Calculated properties

Q: What does r2SCAN+U give for Ti$_{4}$V$_{2}$O$_{11}$ (space group No. 2)?
A: The bulk elastic modulus is 207 GPa.

Q: What does r2SCAN+U give for Pt$_{2}$VO$_{6}$ (space group No. 12)?
A: The bulk elastic modulus is 184 GPa.

Q: What does r²SCAN give for HgAs$_{2}$ (space group No. 164)?
A: The bulk elastic modulus is 22 GPa.

Q: What does r²SCAN give for Cs$_{4}$CuCdSnAs (space group No. 11)?
A: The bulk elastic modulus is 13 GPa.

Q: What does r2SCAN+U give for ZnFeO2 (space group Fdd2)?
A: The bulk elastic modulus is 133 GPa.

Task: estimate the r²SCAN result for BeAlSnP$_{3}$ (space group No. 44).
Answer: bulk elastic modulus 82 GPa

Task: estimate the r²SCAN result for LaAuIn$_{4}$ (space group No. 63).
Answer: bulk elastic modulus 65 GPa

Q: What does r²SCAN give for ScTiGaAl$_{5}$ (space group No. 123)?
A: The bulk elastic modulus is 103 GPa.

Q: What does r2SCAN+rVV10 give for Be$_{4}$AsTe$_{3}$ (space group No. 121)?
A: The bulk elastic modulus is 64 GPa.

In the lab, Mg3Sb2 (P-3m1) shows a bulk modulus of 36.4 GPa (resonant ultrasound spectroscopy).
Q: What does r²SCAN give for Mg$_{3}$Sb$_{2}$ (space group No. 12)?
A: The bulk elastic modulus is 41 GPa.

Q: What does r2SCAN+rVV10 give for KLiBa$_{2}$Ag$_{2}$Po$_{2}$Te$_{4}$ (space group No. 59)?
A: The bulk elastic modulus is 34 GPa.

Q: What does r2SCAN+U give for Ca$_{3}$Zn$_{2}$V$_{3}$O$_{12}$ (space group No. 142)?
A: The bulk elastic modulus is 122 GPa.

Q: What does r²SCAN give for Sc$_{3}$Au$_{3}$Sb$_{4}$ (space group No. 220)?
A: The bulk elastic modulus is 90 GPa.

Task: estimate the r2SCAN+rVV10 result for RbNa$_{2}$As (space group No. 225).
Answer: bulk elastic modulus 24 GPa

Q: What does r2SCAN+U give for NiB$_{4}$O$_{7}$ (space group No. 216)?
A: The bulk elastic modulus is 207 GPa.

Task: estimate the r²SCAN result for ZrPd$_{5}$Si (space group No. 123).
Answer: bulk elastic modulus 183 GPa